Calculated properties

At the DFT (PBEsol) level, monoclinic In3Al2GaSb6 (space group #5) shows a ρ of 5.229 g/cm^3, an average distance from each atom to its closest neighbor of 2.709 Å, a lattice constant a of 14.18 Å, a lattice parameter b of 6.317 Å, a unit-cell edge length c of 8.969 Å and a β angle of the conventional unit cell of 108.6 deg.
According to DFT (PBEsol), NaLi2S3 (space group Amm2) has a ρ of 1.994 g/cm^3, an average distance from each atom to its closest neighbor of 2.405 Å, a lattice constant a of 5.027 Å, a lattice parameter b of 12.37 Å, a unit-cell edge length c of 7.124 Å and a mean separation ⟨d⟩ between sodium and its 6 closest neighbors of 2.731 Å.
At the PBE+D3(BJ) level, Sb8Se3S9 (space group Pm) shows a ρ of 5.161 g/cm^3, an average distance from each atom to its closest neighbor of 2.567 Å, a lattice constant a of 10.97 Å, a lattice parameter b of 3.875 Å, a unit-cell edge length c of 11.35 Å and a β angle of the conventional unit cell of 90.25 deg.
At the DFT (PBE) level, KNa3Ta2Nb2O12 (space group P-4m2) shows a ρ of 5.535 g/cm^3, an average distance from each atom to its closest neighbor of 2.136 Å, a lattice constant a of 5.639 Å, a unit-cell edge length c of 7.996 Å, a mean separation ⟨d⟩ between potassium and its 12 closest neighbors of 2.839 Å and a mean separation ⟨d⟩ between sodium and its 12 closest neighbors of 2.817 Å.
At the DFT (PBEsol) level, monoclinic KRbY2Cd2As4 (space group #8) shows a ρ of 5.207 g/cm^3, an average distance from each atom to its closest neighbor of 2.865 Å, a lattice constant a of 14.97 Å, a lattice parameter b of 4.127 Å, a unit-cell edge length c of 8.536 Å and a β angle of the conventional unit cell of 90.08 deg.
At the r2SCAN meta-GGA level, trigonal Si6SnC5 (space group #157) shows a ρ of 3.793 g/cm^3, an average distance from each atom to its closest neighbor of 1.845 Å, a lattice constant a of 5.638 Å, a unit-cell edge length c of 5.522 Å, a mean separation ⟨d⟩ between tin and its 4 closest neighbors of 2.394 Å and a mean separation ⟨d⟩ between carbon and its 4 closest neighbors of 1.889 Å.
At the DFT (PBEsol) level, orthorhombic Sc3YGaN5 (space group #63) shows a ρ of 5.216 g/cm^3, an average distance from each atom to its closest neighbor of 2.178 Å, a lattice constant a of 4.553 Å, a lattice parameter b of 22.40 Å, a unit-cell edge length c of 4.539 Å and a mean separation ⟨d⟩ between gallium and its 6 closest neighbors of 2.246 Å.
At the r2SCAN meta-GGA level, monoclinic InGaAlSb3 (space group #6) shows a ρ of 5.133 g/cm^3, an average distance from each atom to its closest neighbor of 2.691 Å, a lattice constant a of 7.704 Å, a lattice parameter b of 4.448 Å, a unit-cell edge length c of 10.89 Å and a β angle of the conventional unit cell of 90.01 deg.
According to DFT (PBEsol), tetragonal NaLiLa2Ti4O12 (space group #139) has a ρ of 4.995 g/cm^3, an average distance from each atom to its closest neighbor of 2.072 Å, a lattice constant a of 5.433 Å, a unit-cell edge length c of 15.57 Å, a mean separation ⟨d⟩ between sodium and its 12 closest neighbors of 2.794 Å and a mean separation ⟨d⟩ between lithium and its 12 closest neighbors of 2.792 Å.
According to DFT (PBEsol), SnO2 (space group P6422) has a ρ of 3.707 g/cm^3, an average distance from each atom to its closest neighbor of 1.929 Å, a lattice constant a of 5.968 Å, a unit-cell edge length c of 6.567 Å and a mean separation ⟨d⟩ between tin and its 4 closest neighbors of 1.929 Å. In experiments on SnO2 (cassiterite, P42/mnm), the density is 6.95 g/cm³ (single crystal).
According to DFT (PBEsol), rhombohedral MgCdZn4O6 (space group #146) has a ρ of 5.498 g/cm^3, an average distance from each atom to its closest neighbor of 1.984 Å, a lattice constant a of 5.715 Å, a unit-cell edge length c of 15.83 Å, a mean separation ⟨d⟩ between magnesium and its 4 closest neighbors of 1.965 Å and a mean separation ⟨d⟩ between cadmium and its 4 closest neighbors of 2.165 Å.
At the DFT (PBE) level, brownmillerite Sr2In2O5 shows a ρ of 5.541 g/cm^3, an average distance from each atom to its closest neighbor of 2.189 Å, a lattice constant a of 15.97 Å, a lattice parameter b of 6.146 Å, a unit-cell edge length c of 5.921 Å and a mean separation ⟨d⟩ between strontium and its 7 closest neighbors of 2.673 Å. Experimentally, it has a = 15.84, b = 6.049, c = 5.81 Å (diffraction, on the paper's own axes).
According to DFT (PBEsol), MgZnCd2O4 (space group Amm2) has a ρ of 5.648 g/cm^3, an average distance from each atom to its closest neighbor of 2.034 Å, a lattice constant a of 3.374 Å, a lattice parameter b of 6.731 Å, a unit-cell edge length c of 9.800 Å and a mean separation ⟨d⟩ between zinc and its 4 closest neighbors of 1.989 Å.
At the DFT (PBEsol) level, L10 AgPd shows a ρ of 11.48 g/cm^3, an average distance from each atom to its closest neighbor of 2.780 Å, a mean separation ⟨d⟩ between silver and its 12 closest neighbors of 2.799 Å and a mean separation ⟨d⟩ between palladium and its 12 closest neighbors of 2.799 Å.
According to DFT (PBEsol), triclinic Ge2SnSiO8 (space group #1) has a ρ of 3.201 g/cm^3, an average distance from each atom to its closest neighbor of 1.716 Å, a lattice constant a of 5.167 Å, a lattice parameter b of 6.886 Å, a unit-cell edge length c of 7.074 Å and a mean separation ⟨d⟩ between silicon and its 4 closest neighbors of 1.633 Å.
At the DFT (PBEsol) level, orthorhombic Ti5NiBSi2 (space group #38) shows a ρ of 4.997 g/cm^3, an average distance from each atom to its closest neighbor of 2.377 Å, a lattice constant a of 3.325 Å, a lattice parameter b of 11.27 Å, a unit-cell edge length c of 6.477 Å and a mean separation ⟨d⟩ between titanium and its 2 closest neighbors of 2.453 Å.
At the DFT (PBE) level, triclinic AuGaGeTeSe3 (space group #1) shows a ρ of 6.070 g/cm^3, an average distance from each atom to its closest neighbor of 2.497 Å, a lattice constant a of 5.806 Å, a lattice parameter b of 5.954 Å, a unit-cell edge length c of 6.814 Å and a mean separation ⟨d⟩ between selenium and its 3 closest neighbors of 2.521 Å.
At the PBE+D3(BJ) level, monoclinic Sb4Se5S (space group #8) shows a ρ of 5.873 g/cm^3, an average distance from each atom to its closest neighbor of 2.787 Å, a lattice constant a of 18.80 Å, a lattice parameter b of 4.000 Å, a unit-cell edge length c of 6.926 Å and a β angle of the conventional unit cell of 97.11 deg.
At the DFT (PBEsol) level, Al3InGa2As6 (space group P1) shows a ρ of 4.572 g/cm^3, an average distance from each atom to its closest neighbor of 2.469 Å, a lattice constant a of 7.040 Å, a lattice parameter b of 7.040 Å, a unit-cell edge length c of 7.041 Å and a mean separation ⟨d⟩ between indium and its 4 closest neighbors of 2.606 Å.
At the DFT (PBEsol) level, tetragonal HfZr5N8 (space group #82) shows a ρ of 5.715 g/cm^3, an average distance from each atom to its closest neighbor of 2.054 Å, a lattice constant a of 7.601 Å, a unit-cell edge length c of 7.511 Å, a mean separation ⟨d⟩ between hafnium and its 4 closest neighbors of 2.045 Å and a mean separation ⟨d⟩ between zirconium and its 4 closest neighbors of 2.063 Å.
At the r2SCAN meta-GGA level, CdBi2O6 (space group Pmn21) shows a ρ of 8.167 g/cm^3, an average distance from each atom to its closest neighbor of 2.113 Å, a lattice constant a of 7.985 Å, a lattice parameter b of 5.770 Å, a unit-cell edge length c of 5.528 Å and a mean separation ⟨d⟩ between cadmium and its 6 closest neighbors of 2.325 Å.
At the DFT (PBEsol) level, monoclinic Pd3Ir2PtGe3 (space group #6) shows a ρ of 13.85 g/cm^3, an average distance from each atom to its closest neighbor of 2.474 Å, a lattice constant a of 6.430 Å, a lattice parameter b of 3.702 Å, a unit-cell edge length c of 6.455 Å and a β angle of the conventional unit cell of 119.4 deg.
According to DFT (PBEsol), cubic TaV3 (space group #225) has a ρ of 9.758 g/cm^3, an average distance from each atom to its closest neighbor of 2.642 Å, a lattice constant a of 6.102 Å, a mean separation ⟨d⟩ between vanadium and its 8 closest neighbors of 2.642 Å and a mean separation ⟨d⟩ between tantalum and its 8 closest neighbors of 2.642 Å.
At the DFT-LDA level, CdZn5S5O (space group P3m1) shows a ρ of 4.710 g/cm^3, an average distance from each atom to its closest neighbor of 2.223 Å, a lattice constant a of 3.702 Å, a unit-cell edge length c of 18.28 Å, a mean separation ⟨d⟩ between oxygen and its 4 closest neighbors of 2.114 Å and a mean separation ⟨d⟩ between sulfur and its 4 closest neighbors of 2.313 Å.
According to DFT (PBEsol), Au6CdZrSeS5 (space group P1) has a ρ of 8.285 g/cm^3, an average distance from each atom to its closest neighbor of 2.383 Å, a lattice constant a of 7.677 Å, a lattice parameter b of 7.687 Å, a unit-cell edge length c of 7.718 Å and a mean separation ⟨d⟩ between selenium and its 3 closest neighbors of 2.546 Å.
At the DFT (PBEsol) level, monoclinic Mg5AgAuZn5 (space group #6) shows a ρ of 5.904 g/cm^3, an average distance from each atom to its closest neighbor of 2.765 Å, a lattice constant a of 5.157 Å, a lattice parameter b of 2.999 Å, a unit-cell edge length c of 13.70 Å and a β angle of the conventional unit cell of 90.27 deg.
According to DFT (PBE), rhombohedral SrCaBr2Cl2 (space group #160) has a ρ of 3.308 g/cm^3, an average distance from each atom to its closest neighbor of 3.022 Å, a lattice constant a of 5.058 Å, a unit-cell edge length c of 24.36 Å, a mean separation ⟨d⟩ between chlorine and its 4 closest neighbors of 3.080 Å and a mean separation ⟨d⟩ between bromine and its 4 closest neighbors of 3.081 Å.
According to DFT (PBE), hexagonal Ti3Co3Si2Ge (space group #174) has a ρ of 6.255 g/cm^3, an average distance from each atom to its closest neighbor of 2.423 Å, a lattice constant a of 6.096 Å, a unit-cell edge length c of 3.705 Å, a mean separation ⟨d⟩ between germanium and its 9 closest neighbors of 2.544 Å and a mean separation ⟨d⟩ between silicon and its 9 closest neighbors of 2.468 Å.
At the r2SCAN meta-GGA level, monoclinic SnSi3O8 (space group #12) shows a ρ of 5.216 g/cm^3, an average distance from each atom to its closest neighbor of 1.804 Å, a lattice constant a of 8.559 Å, a lattice parameter b of 5.666 Å, a unit-cell edge length c of 4.347 Å and a β angle of the conventional unit cell of 91.71 deg.
At the r2SCAN meta-GGA level, InAlS3 (space group Cc) shows a ρ of 3.218 g/cm^3, an average distance from each atom to its closest neighbor of 2.268 Å, a lattice constant a of 11.74 Å, a lattice parameter b of 6.775 Å, a unit-cell edge length c of 7.246 Å and a β angle of the conventional unit cell of 121.5 deg.
At the DFT-LDA level, tetragonal Zr3TiO8 (space group #121) shows a ρ of 5.835 g/cm^3, an average distance from each atom to its closest neighbor of 1.971 Å, a lattice constant a of 4.992 Å, a unit-cell edge length c of 10.27 Å and a mean separation ⟨d⟩ between zirconium and its 4 closest neighbors of 2.083 Å.
According to DFT (PBE), cubic BaCd3O4 (space group #221) has a ρ of 6.954 g/cm^3, an average distance from each atom to its closest neighbor of 2.524 Å, a lattice constant a of 5.048 Å, a mean separation ⟨d⟩ between barium and its 6 closest neighbors of 2.524 Å and a mean separation ⟨d⟩ between cadmium and its 6 closest neighbors of 2.524 Å.